DFT results

## In7Sn2 [P-31m], -0.8% biaxial strain in the (11-20) plane
r²SCAN results
lattice constant a: 5.836 Å
lattice constant c: 7.965 Å
density: 7.303 g/cm³
mean distance to the nearest neighbour: 3.291 Å
shortest distance from Sn to its first shell of neighbours: 3.294 Å
longest distance from Sn to its first shell of neighbours: 3.399 Å

## B2ClBr5 [Pm], at 2 GPa
HSE06+D3 results
lattice constant a: 6.147 Å
lattice constant b: 6.463 Å
lattice constant c: 6.173 Å
density: 3.562 g/cm³
mean distance to the nearest neighbour: 1.846 Å
shortest distance from Cl to its first shell of neighbours: 1.724 Å

## Sb2O3 [P21/c], -1.2% biaxial strain in the (010) plane
rVV10 results
lattice constant a: 5.608 Å
lattice constant b: 8.715 Å
lattice constant c: 7.495 Å
density: 5.803 g/cm³
mean distance to the nearest neighbour: 2.054 Å
shortest distance from O to its first shell of neighbours: 2.042 Å
experimental value: unstrained Sb2O3 (valentinite, Pccn): density 5.76 g/cm³

## HfAg2Cl6 [P-31m, #162]
HSE06+D3 results
lattice constant a: 6.747 Å
lattice constant c: 5.995 Å
density: 4.264 g/cm³
mean distance to the nearest neighbour: 2.527 Å
mean distance from Cl to its 3 nearest neighbours: 2.671 Å

## B3P2Sb [Imm2, #44], at 4 GPa
r²SCAN results
lattice constant a: 3.330 Å
lattice constant b: 10.01 Å
lattice constant c: 4.740 Å
density: 4.544 g/cm³
mean distance to the nearest neighbour: 1.983 Å
shortest distance from B to its first shell of neighbours: 1.936 Å

## LiOsF6 [R-3]
HSE06 results
lattice constant a: 5.352 Å
lattice constant c: 13.58 Å
density: 4.602 g/cm³
mean distance to the nearest neighbour: 1.898 Å
experimental value: a = 5.106, c = 13.611 Å (299 K, synchrotron powder XRD)

## BiSbOS2 [P4/nmm, #129], -1.5% biaxial strain in the (001) plane
r2SCAN+D3(BJ) results
lattice constant a: 3.832 Å
lattice constant c: 13.85 Å
density: 6.708 g/cm³
mean distance to the nearest neighbour: 2.428 Å
shortest distance from O to its first shell of neighbours: 2.310 Å
longest distance from O to its first shell of neighbours: 2.310 Å

## AlInSc2N4 [R-3m, #166], +0.75% biaxial strain in the (0001) plane
r²SCAN results
lattice constant a: 3.179 Å
lattice constant c: 30.46 Å
density: 5.378 g/cm³
mean distance to the nearest neighbour: 2.209 Å
shortest distance from N to its first shell of neighbours: 2.150 Å
longest distance from N to its first shell of neighbours: 2.298 Å

## AlYCO [P6_3mc, #186]
r²SCAN results
lattice constant a: 3.440 Å
lattice constant c: 10.45 Å
density: 4.465 g/cm³
mean distance to the nearest neighbour: 1.998 Å

## Pb2AgBr5 [C2/c, #15]
r²SCAN results
lattice constant a: 16.69 Å
lattice constant b: 7.164 Å
lattice constant c: 8.013 Å
density: 6.424 g/cm³
mean distance to the nearest neighbour: 2.901 Å
β of the conventional cell: 95.82 °
experimental value: a = 16.697, b = 7.053, c = 7.982 Å (crystal structure determination, on the paper's own axes)

## AuCs2Cl [Cmcm, #63]
r²SCAN results
lattice constant a: 5.009 Å
lattice constant b: 27.16 Å
lattice constant c: 4.956 Å
density: 4.909 g/cm³
mean distance to the nearest neighbour: 3.332 Å

## Zn4SSe3 [R3m, #160]
r²SCAN results
lattice constant a: 3.957 Å
lattice constant c: 38.79 Å
density: 5.023 g/cm³
mean distance to the nearest neighbour: 2.405 Å